Simulation summary

| compound | space group | case | functional | remark | compression modulus [GPa] | experiment |
|---|---|---|---|---|---|---|
| CaTiCl6 | R-3 | - | LDA | - | 36 | - |
| Cd4HfGeO8 | C2/m | - | SevenNet-l3i5 (machine-learned potential) | - | 124 | - |
| MgZrS$_2$ | P6$_3$/mmc, No. 194 | on the lattice of MgZrSe2 | r²SCAN | - | 57 | - |
| Li$_2$VF$_6$ | P$\bar{3}$1m, No. 162 | - | PBEsol | - | 65 | - |
| UIr2 | Fd-3m | - | PBEsol | - | 258 | - |
| Ti$_2$Fe$_7$ | Fmmm, No. 69 | - | EAM (force field) | - | 167 | - |
| Zr$_6$C | P$\bar{3}$1m, No. 162 | - | PBEsol | - | 107 | - |
| TiWMoCo | Imm2 | - | PBEsol | - | 218 | - |
| Dy$_3$Zn$_3$Si$_2$Ge | P$\bar{6}$2m, No. 189 | - | MACE-MPA-0 (machine-learned potential) | - | 77 | - |
| Ca$_3$PdCu | P2$_1$/m, No. 11 | - | PET-OMAD-S (machine-learned potential) | - | 38 | - |
| ScInSe$_3$ | P2$_1$/m, No. 11 | - | PBEsol | - | 38 | - |
| SeOI$_2$ | Pmmn, No. 59 | - | rev-vdW-DF2 | - | 16 | - |
| Ag$_7$Al | Pmmm, No. 47 | - | GFN1-xTB (tight binding) | doubtful: it relaxed to a cell whose proportions differ from the given one's by over 8% | 102 | - |
| Ir$_{12}$FeCo$_2$ | I4/m, No. 87 | - | PET-OMat-S (machine-learned potential) | - | 260 | - |
| La$_2$Ir$_3$CuAl$_4$ | P$\bar{4}$m2, No. 115 | - | PET-OMat-S (machine-learned potential) | - | 113 | - |
| NbO$_2$ (niobium dioxide) | I4$_1$/amd, No. 141 | - | PET-OMat-S (machine-learned potential) | - | 175 | NbO2 (tetragonal, I41/a): bulk modulus = 234.55 GPa (298 K, isothermal, Hill average from single-crystal constants, ultrasonic pulse) |
| KIrSe$_2$ | P$\bar{3}$m1, No. 164 | on the lattice of KIrS2 | HSE06 | - | 115 | - |
| Cu$_2$Ge | Fm$\bar{3}$m, No. 225 | - | LDA | - | 130 | - |
| Al$_5$GaNP$_3$As$_2$ | Pm, No. 6 | - | PET-OMAD-S (machine-learned potential) | - | 82 | - |
| MgPb2SnTe4 | P2/m | - | MACE-MPA-0 (machine-learned potential) | - | 39 | - |
| ZnSiO$_3$ (zinc metasilicate) | Amm2, No. 38 | - | SevenNet-0 (machine-learned potential) | - | 98 | ZnSiO3 (clinopyroxene P21/c): bulk modulus = 68 GPa (high-pressure phase) |
| W3MoSe4Te4 | Cm | - | MACE-MPA-0+D3(BJ) (machine-learned potential) | - | 58 | - |
| MoNi8 | I4/mmm | - | PET-OMat-S (machine-learned potential) | - | 210 | - |
| HfAuMn | I4mm, No. 107 | - | PBEsol | not the ground state | 147 | - |
| Be$_2$Zn$_5$Se$_2$Te$_5$ | R3m, No. 160 | - | PET-OMat-S (machine-learned potential) | - | 49 | - |
| S1 Se1 Te2 Zn4 | Aem2 | - | PBEsol | - | 60 | - |
| BiSbSe$_2$Te | R$\bar{3}$m, No. 166 | - | PET-OMat-S+D3(BJ) (machine-learned potential) | - | 38 | BiSbSe2Te (alloy, R-3m): bulk modulus = 46.5 GPa (high-pressure X-ray diffraction) |
| Ni3Sb | I4/mmm | - | r²SCAN | - | 188 | - |
| TiMo$_4$Al | C2/m, No. 12 | - | PET-OMat-S (machine-learned potential) | - | 185 | - |
| Mg$_5$FeNi$_2$O$_8$ | P4/mmm, No. 123 | - | r²SCAN | not the ground state | 181 | - |
| Pd$_5$Hg | P4/mmm, No. 123 | - | PET-OMAD-S (machine-learned potential) | - | 174 | - |
| LaNi2TaO6 | R3 | - | CHGNet 0.3.0 (machine-learned potential) | - | 120 | - |